PBE run on ReMnSr2Sb4 (I-4m2), fixed Sr2MnReBi4 cell finished: net magnetic moment = 0.3 μB/atom
PBEsol run on ZnScInO4 (R3m), -1.6% (11-20) biaxial strain (remark: doubtful) finished: hole mass (harmonic mean over directions) = 2.045 m_e
rigid-ion Morse (force field) run on ZnSnO3 (R3c), -0.75% uniaxial strain along [0001] finished: energy relative to the unstrained cell = 0.460 meV/atom, uniaxial stress, positive in tension = -1.787 GPa
PBE run on ordered Zr0.5Ti0.5Se2 (P-4m2), at a pressure of 3 GPa finished: volume = 23 Å³/atom; vs measured: Zr0.5Ti0.5Se2 (P2/m) at ambient pressure: volume 23.13 Å³/atom (diffraction)
PET-OMat-S (machine-learned potential) run on RhAl2 (P4/mmm), +4.5% shear, axes [100] and [001] (remark: without LO-TO splitting) finished: highest zone-center phonon frequency = 371 cm-1
MACE-MPA-0 (machine-learned potential) run on Na2TaNbO6 (Amm2) finished: lowest optical phonon at the zone centre (negative if imaginary) = 60.92 cm⁻¹
HSE06@PBE run on PbAs2S4 (Pnma), -2.25% [001] uniaxial strain, lateral dimensions fixed finished: calculated band gap = 1.3 eV
PBEsol run on ordered Mg0.75Cd0.25 (Pm-3m), +2.4% [001] uniaxial strain, lateral dimensions fixed finished: density of states within about 0.2 eV of the Fermi level = 0.417 states/eV per atom, mean Fermi velocity = 10.38 10⁵ m/s, energy relative to the unstrained cell = 2.521 meV/atom, uniaxial stress, positive in tension = 1.397 GPa
PET-MAD-S 1.6 (machine-learned potential) run on YGe3 (Cmcm), (001) plane strained biaxially by -3%, remaining dimensions unchanged finished: energy relative to the unstrained cell = 22.50 meV/atom, mean in-plane stress, positive in tension = -6.293 GPa
PBE+D3(BJ) run on Zn2PCl (P3m1) finished: formation energy = -0.4 eV/atom
PBE run on Al2AsSb (P-4m2) finished: lowest optical phonon at the zone centre (negative if imaginary) = 80.44 cm⁻¹
PET-OMat-S (machine-learned potential) run on Co3Pt2Si10 (R-3m) finished: bulk modulus = 142 GPa
r2SCAN run on NbVN2 (P-3m1) finished: calculated band gap = 0.0 eV
GFN1-xTB (tight binding) run on wurtzite InAs (P63mc) finished: lowest optical phonon at the zone centre (negative if imaginary) = 14.62 cm⁻¹
HSE06 run on zirconium diselenide (P-3m1) (remark: doubtful: the step to a band edge, which was taken from another method's bands, may not hold here) finished: calculated band gap = 0.6 eV; vs measured: optical gap 1.2 eV (C6 (CdI2 type), 298 K)
PBEsol run on AlIrRuTi (P4mm), at a pressure of 3 GPa finished: change in volume = -1.203 %
LDA run on ordered GaTe0.25Se0.75 (P3m1), +2.25% [11-20] uniaxial strain, lateral dimensions fixed finished: energy relative to the unstrained cell = 3.567 meV/atom, uniaxial stress, positive in tension = 1.977 GPa
PBEsol run on argutite (germanium dioxide), uniaxial [001] strain of +1.5% finished: energy relative to the unstrained cell = 2.553 meV/atom, uniaxial stress, positive in tension = 5.867 GPa
PBEsol run on VN (Fm-3m) finished: volume = 8 Å³/atom; vs measured: volume 8.79 Å³/atom (diffraction)
r²SCAN+D3(BJ) run on BaSe (P63/mmc), at 0.5 GPa, started as wurtzite finished: volume = 44 Å³/atom; vs measured: BaSe (Fm-3m) at ambient pressure: volume 35.94 Å³/atom (diffraction)
optB88-vdW run on HfO2 (P42/nmc) (remark: doubtful) finished: hole mass (harmonic mean over directions) = 1.257 m_e
PBEsol run on ordered In0.2Al0.8Sb (Cm) finished: formation energy = -0.1 eV/atom
PBE run on SiSn (F-43m), +1% uniaxial strain along [111] (remark: without LO-TO splitting) finished: highest zone-center phonon frequency = 333 cm-1
optB86b-vdW run on Ga2In4P3As3 (Cm), -1% (001) biaxial strain (remark: doubtful: the gap is so narrow that the bands may be inverted) finished: hole mass (harmonic mean over directions) = 0.065 m_e
PBE run on ordered Ba0.5Sr0.5Ga2 (Pmmm) finished: volume = 28 Å³/atom
PET-OMat-S (machine-learned potential) run on W5Ge3 (P63/mcm) finished: formation energy = 0.3 eV/atom
PBE run on CuRh (Pmma), uniaxial [010] strain of -2.4% finished: longest distance from Cu to its first shell of neighbours = 2.698 Å
PET-OMat-S (machine-learned potential) run on Pd2HoCa (Fm-3m) (remark: not the ground state) finished: volume = 22 Å³/atom
PBEsol run on SnZn2SiO6 (R3), +0.8% (0001) biaxial strain finished: calculated smallest direct gap = 2.320 eV
PET-OMat-S (machine-learned potential) run on Ba2BiTaO6 (P4/mmm), at 4 GPa finished: volume = 16 Å³/atom
PET-MAD-S 1.6 (machine-learned potential) run on Al3GaB2N6 (P3m1) finished: formation energy = -1.1 eV/atom
PBE+D3(BJ) run on 2H-WSe2 (P63/mmc), -1% uniaxial strain along [1-100] finished: lattice constant a = 3.258 Å, lattice constant c = 12.81 Å, density = 9.585 g/cm³, mean distance to the nearest neighbour = 2.529 Å, shortest distance from Se to its first shell of neighbours = 2.529 Å, longest distance from Se to its first shell of neighbours = 2.536 Å; vs measured: unstrained WSe2 (2H, P63/mmc): a = 3.282, c = 12.937 Å; unstrained WSe2 (P63/mmc): density 9.2 g/cm³